{"compound": "Ba₄Zn₂N₂AsP", "space_group": "Pm", "method": "DFT-HSE06", "mean atomic volume [Å³/atom]": 25.6}
{"compound": "Ga₂Al₂AsSb₃", "space_group": "Cm", "method": "DFT-PBEsol", "formation energy per atom [eV per atom]": -0.17}
{"compound": "Pd₂AsSe (001) surface", "space_group": "P2₁/c", "system": "14.2 Å thick", "method": "r2SCAN+rVV10", "density of states within about 0.2 eV of the Fermi energy [states/eV per atom]": 0.473}
{"compound": "NiAs-type MgSe (112̄0) surface", "space_group": "P6₃/mmc", "system": "11.5 Å thick", "method": "MS2", "CBM depth below vacuum [eV]": 3.29}
{"compound": "CuCd2InS4", "space_group": "I-42m", "system": "(100) surface, 8.5 Å film", "method": "DFT-PBEsol", "valence band maximum below the vacuum level [eV]": 4.94}
{"compound": "Ti₂TaSn", "space_group": "P4₂/mmc", "system": "Ta_Sn⁰ center, calculated in a cell of 32 atoms", "method": "r2SCAN+SOC", "density of states within about 0.4 eV of the Fermi energy [states/eV per atom]": 1.181}
{"compound": "MgMn5O8", "space_group": "I-4m2", "method": "DFT (LDA)", "remark": "not the ground state; doubtful: the moment doesn't fit the electron count, so bands are partly filled on this k-mesh", "maximum local spin moment [Bohr magnetons]": 4.402}
{"compound": "TiPd2", "space_group": "I4/mmm", "system": "In substituting for Pd, 1 in 18", "method": "r2SCAN+rVV10+SOC", "ΔE_sub [eV]": -0.24}
{"compound": "AgCu₂ (110) surface", "space_group": "I4/mmm", "system": "5.7 Å thick", "method": "DFT-r2SCAN", "WF [eV]": 4.54}
{"compound": "Fe₂PtAl₃", "space_group": "P4/mmm", "system": "V_Fe⁰ center, calculated in a cell of 24 atoms", "method": "DFT-PBEsol", "average nearest-neighbor outward relaxation at the defect site [Å]": -0.005, "largest displacement of a host atom [Å]": 0.039}
{"compound": "NaBaHgBi (110) surface", "space_group": "F4̄3m", "system": "5.7 Å thick", "method": "DFT-r2SCAN", "γ_surf [J/m²]": 0.37}
{"compound": "Ta₃MoN₄", "space_group": "P2/m", "method": "MACE-MPA-0 (machine-learned potential)", "remark": "without LO-TO splitting", "ω_max(Γ) [1/cm]": 533}
{"compound": "YCuP", "system": "(112̄0) slab, thickness ≈ 8 Å, indices referred to the ordered cell, Co substituted for the outermost Cu", "method": "DFT-HSE06", "magnetization M [μ_B/atom]": 0.11}
{"compound": "Ag₂HPO₄", "space_group": "P3₁12", "system": "Cd_Ag center (5-fold site), site fraction 1/6", "method": "DFT-HSE06", "remark": "doubtful: it includes the strain energy of another functional's geometry", "ΔE_sub [eV]": -0.33}
{"compound": "NbWSi₂C₄", "space_group": "P3m1", "method": "DFT-PBEsol", "bulk modulus [GPa]": 222}
{"compound": "Co₇Pt₃ (110) surface", "space_group": "C2/m", "system": "14.0 Å thick", "method": "DFT-r2SCAN", "calculated bandgap [eV]": 0.00}
{"compound": "Nb2Pd9Zn", "space_group": "P4/mmm", "method": "r2SCAN+D3(BJ)", "remark": "doubtful: the average over energy may be far from the value at the Fermi level itself, and can even change the other way", "density of states within about 0.4 eV of the Fermi energy [states/eV per atom]": 0.521}
{"compound": "Mo₈Rh₄Al₃Ni", "space_group": "I4/mmm", "method": "PET-OMat-S (machine-learned potential)", "G_H [GPa]": 89.78, "VRH Young's modulus [GPa]": 236.3, "maximum zone-centre phonon frequency ω_max of the modelled cell [1/cm]": 376.1, "alloy formation enthalpy from the P4/mmm parent compounds Mo₂RhAl and Mo₂RhNi [meV atom⁻¹]": -5.108, "polycrystalline Poisson's ratio ν (Hill average)": 0.316, "speed of sound (longitudinal, polycrystalline) [km/s]": 6.000}
{"compound": "Fe₆Co₅Pd", "space_group": "P3̄m1", "system": "Ir_Co center (site 3 of 3), site fraction 1/15", "method": "PBEsol+DMFT", "largest persistent d-electron local moment in the paramagnet [Bohr magnetons]": 2.510, "maximum instantaneous local moment of a d shell [Bohr magnetons]": 2.738}
{"compound": "Sc₂ZrCoCu₂Al₃ (010) surface", "space_group": "Amm2", "system": "17.0 Å thick", "method": "HISS", "calculated bandgap [eV]": 0.00}
{"compound": "Bi₂S₃ (0001) surface", "space_group": "R3̄c", "system": "12.4 Å thick", "method": "vdW-DF3-opt2", "remark": "doubtful: it includes the strain energy of another functional's geometry", "γ_surf [J/m²]": 0.46}
{"compound": "Co₂PtNi₃", "space_group": "Amm2", "method": "DFT-r2SCAN", "speed of sound (longitudinal, polycrystalline) [km/s]": 5.381, "transverse acoustic velocity v_T in polycrystalline form [km/s]": 2.698, "Debye temperature (elastic) [K]": 398.5}
{"compound": "BaMgAu", "space_group": "P4/nmm", "method": "DFT-r2SCAN", "mean atomic volume [Å³/atom]": 30.7}
{"compound": "In₃Ga₂N₅", "space_group": "Imm2", "system": "V_N⁰ center (site 1 of 3), 30-atom supercell, elemental reference states", "method": "PET-OMAD-S+D3(BJ) (machine-learned potential)", "energy of formation [eV]": 1.71}
{"compound": "wurtz-stannite Ag₂CdSiS₄", "method": "PBEsol+D3(BJ)", "calculated largest energy gap near the Fermi level [eV]": 0.974, "calculated electronic gap between occupied and empty levels [eV]": 0.974, "expt.": "band gap 2.56 eV (powder, diffuse reflectance)"}
{"compound": "FeZnSn₂O₆", "space_group": "R3", "system": "Co_Fe center, site fraction 1/4", "method": "DFT-r2SCAN", "remark": "doubtful: the cells may differ in a second way, such as a distortion that only some of them made, so their differences needn't come from the stated change", "lattice parameter a [Å]": 5.317, "c-axis length [Å]": 14.08, "ΔV/V (per-atom volumes) [%]": -0.346}
{"compound": "CuPbAsO₄", "space_group": "P1̄", "system": "Oᵢ⁰ center, calculated in a cell of 28 atoms", "method": "vdW-DF-cx", "net μ_spin per cell [Bohr magnetons]": 2, "maximum local spin moment [Bohr magnetons]": 0.497}
{"compound": "Rb₂NbO₃F (100) surface", "space_group": "I4mm", "system": "6.0 Å thick", "method": "r2SCAN+D3(BJ)", "calculated minimum vertical band gap [eV]": 1.756}
{"compound": "SnPtS₂Te₂", "space_group": "P3m1", "system": "As_S center (site 1 of 2), site fraction 1/8", "method": "vdW-DF3-opt1", "density of states within about 0.4 eV of the Fermi energy [states/eV per atom]": 0.271}
{"compound": "Mg₃Cu₈In", "space_group": "P3m1", "system": "Sn_Mg center (next to 12 Cu, 1 In and 3 Mg), site fraction 1/9", "method": "DFT-PBEsol", "ΔE_sub [eV]": 0.23}
{"compound": "Sc₄TeSe", "space_group": "P2₁/m", "method": "BEEF-vdW", "density of states within about 0.4 eV of the Fermi energy [states/eV per atom]": 1.004}
{"compound": "τ-Co₂₀Al₃B₆", "system": "S_B center, site fraction 1/6", "method": "DFT-PBEsol", "density of states within about 0.4 eV of the Fermi energy [states/eV per atom]": 1.064, "spin polarization near the Fermi level [%]": -38.32, "maximum local spin moment [Bohr magnetons]": 1.174}